Simulation summary

* MgRuGa, film with its surfaces parallel to the (100) planes, thickness t ≈ 10 Å (ordered-cell indices), In substitution at the outermost Ga sites: r²SCAN density of electronic states g(E) within roughly 0.2 eV on either side of the Fermi level 0.693 states/eV per atom
* (110)-oriented CoPt4Ni surface in P4/mmm, No. 123, 5.7 Å slab: AM05 density of electronic states g(E) within roughly 0.2 eV on either side of the Fermi level 1.623 states/eV per atom, near-EF spin polarization -29.29 %, maximum local spin moment 2.034 μ_B
* (10-10)-oriented MgRh2 surface in P63/mmc, No. 194, 13.2 Å slab: HSE06 density of electronic states g(E) within roughly 0.2 eV on either side of the Fermi level 0.478 states/eV per atom
* (110)-oriented Sc2RuIr surface in Fm-3m, No. 225, 9.0 Å slab: r²SCAN density of electronic states g(E) within roughly 0.2 eV on either side of the Fermi level 0.791 states/eV per atom
* (10-11)-oriented W6Ni7 surface in R-3m, No. 166, 12.1 Å slab: r²SCAN density of electronic states g(E) within roughly 0.2 eV on either side of the Fermi level 1.089 states/eV per atom
* PtPd4Bi, (010) film, about 8 Å thick (on the ordered crystal's own axes), with Ni for the outermost Pd: PBEsol density of electronic states g(E) within roughly 0.2 eV on either side of the Fermi level 1.221 states/eV per atom, near-EF spin polarization -25.47 %, maximum local spin moment 0.358 μ_B
* (100)-oriented CaAu2Si2 surface in I4/mmm, No. 139, 10.8 Å slab: HSE12+SOC density of electronic states g(E) within roughly 0.2 eV on either side of the Fermi level 0.301 states/eV per atom
* ErPd2Si2 in I4/mmm, No. 139: HSE12s density of electronic states g(E) within roughly 0.2 eV on either side of the Fermi level 0.374 states/eV per atom, near-EF spin polarization -4.39 %, maximum local spin moment 3.038 μ_B; vs measured: ordered moment 8.2 μB (for Er, 166Er Mössbauer hyperfine field)